First-principles data

| crystal | symmetry | system | theory | remark | result | measured |
|---|---|---|---|---|---|---|
| As₂AuBa₄Cu | P4/mmm | - | r²SCAN | - | electron effective mass 0.17 mₑ | - |
| Cd₃HgS₂Se₂ | R3m | - | PET-OMat-S (machine-learned potential) | - | lowest Γ-point phonon frequency excluding acoustic modes (imaginary reported as negative) 23.69 1/cm | - |
| Ni₇W | P-6m2 | - | EAM (force field) | - | second-order elastic constant C44 42.50 GPa; Poisson's ratio (Voigt–Reuss–Hill average) 0.421; polycrystalline longitudinal sound velocity 4.476 km s⁻¹; transverse elastic wave velocity in the polycrystal 1.652 km s⁻¹; Debye temperature from elastic constants 247.3 K | - |
| 2H-GeSi | - | - | r²SCAN | - | lattice parameter a 3.903 angstrom; c lattice constant 6.452 angstrom; ρ_calc 3.929 g/cm3; mean nearest-neighbour (NN) spacing 2.396 angstrom | - |
| AsSb3S3Te3 | Pm | - | r2SCAN+D3(BJ) | - | volume per atom 28.1 Å3/atom | - |
| R-Nb2O5 | C2/m | - | DD-PBE0+SOC | - | calculated VBM–CBM gap 3.94 eV | Nb2O5 (phase not stated): band gap = 3.4 eV (approximate) |
| Ba3Ga2Ge2 | Immm | +1.2% biaxial strain in the (001) plane | r²SCAN | - | longest Ge–neighbour distance in the first coordination sphere 2.608 angstrom; out-of-plane strain normal to (001) -0.759 % | - |
| AlCu₄Zn | P-1 | - | r²SCAN | - | volume per atom 12.3 Å3/atom | - |
| GaIn₂SSe₂ | P3m1 | under 0.5 GPa pressure | HLE17 | - | hole eff. mass (directional harmonic avg.) 0.411 mₑ | - |
| Cs3VTe4 | I-43m | - | GW (G0W0 from r2SCAN) | - | calculated VBM–CBM gap 2.55 eV | - |
| C4H16Cl4FeN2 | P21/c | at 1.5 GPa | SevenNet-l3i5+D3(BJ) (machine-learned potential) | without LO-TO splitting | highest optical phonon frequency at Γ 3206 1/cm | - |
| AuPt₄Zn₃ | I4/mmm | - | SevenNet-l3i5 (machine-learned potential) | - | lowest Γ-point phonon frequency excluding acoustic modes (imaginary reported as negative) 60.54 1/cm | - |
| ZnTe | R3m | - | r²SCAN | - | electron effective mass 0.11 mₑ | ZnTe (F-43m): electron mass = 0.13 m_e |
| Sc₂Zn | I4/mmm | in the Sc₂Ag lattice | AM05 | - | electronic density of states near the Fermi level (within about 0.2 eV) 1.423 states/eV per atom; average Fermi velocity 1.913 10⁵ m/s | - |
| Na2BiFeO4 | P2/m | - | r²SCAN | - | volume per atom 12.7 Å3/atom | - |
| Al₄Ga₂LuP₇ | Imm2 | under 1 GPa pressure | r²SCAN | - | longest Ga–neighbour distance in the first coordination sphere 2.371 angstrom; volumetric change -1.147 % | - |
| CrSeBr | C2/m | on the lattice of CrTeBr | TPSSh | - | maximum atom-resolved spin moment 3.225 μ_B | - |
| AuPd₅ | C2/m | - | PET-OMat-S (machine-learned potential) | - | bulk modulus B 159 GPa | - |
| Ba₅Mg | C2/m | - | HISS | - | bulk modulus B 9 GPa | - |
| Al₂As₃Ga₄P₃ | Pm | - | r²SCAN | - | volume per atom 21.5 Å3/atom | - |
| TiAgCu2 | Pmm2 | - | SevenNet-0 (machine-learned potential) | - | volume per atom 14.8 Å3/atom | - |
| GeLiNaO₆Te | R3 | - | RPA@r2SCAN | - | ΔHf -1.75 eV atom⁻¹ | - |
| MoPt₂S₄Se₂ | P-6m2 | - | HSE | doubtful: it includes the strain energy of another functional's geometry | ΔHf -0.05 eV atom⁻¹ | - |
| CeN₂Na₂ | P-3m1 | - | HSE | - | calculated smallest direct gap 2.891 eV | - |
| silver indium diselenide | P4₂/m | - | r²SCAN | - | hole eff. mass (directional harmonic avg.) 0.824 mₑ; G_VRH 3.25 GPa; E_Hill 8.65 GPa; second-order elastic constant C11 11.45 GPa; second-order elastic constant C12 4.21 GPa | - |
| C₄Te₆ | P2₁/c | - | DFT-LDA | doubtful: it includes the strain energy of another functional's geometry | ΔHf 0.93 eV atom⁻¹ | - |
| La2RuGa10 | I4/mmm | - | MACE-MPA-0 (machine-learned potential) | - | volume per atom 20.1 Å3/atom | - |
| BCFeZr | P4/nmm | - | PBEsol+DMFT | not the ground state | largest long-lived d-shell local moment in the paramagnetic state 0.826 μ_B; max. d-shell μ_inst 1.895 μ_B; quasiparticle mass renormalization 2.056 | - |
| C₃₀H₁₈ | P2₁/c | under 6 GPa pressure | PBE0-1/3 | - | calculated smallest direct gap 4.032 eV | - |
| Pb₄SeSn₄Te₇ | R3m | - | r²SCAN | doubtful | hole eff. mass (directional harmonic avg.) 0.089 mₑ | - |
| Ti3Al2Cu | P-3m1 | - | MACE-MPA-0 (machine-learned potential) | - | volume per atom 15.6 Å3/atom | - |
| carbon diselenide | P-3m1 | - | DFT-LDA | - | power reflection coefficient at 589 nm 58.02 %; index of refraction n for 589 nm light 2.697; imaginary part of the refractive index at 589 nm 3.469; index of refraction n for 193 nm light 0.501; imaginary part of the refractive index at 193 nm 2.333 | - |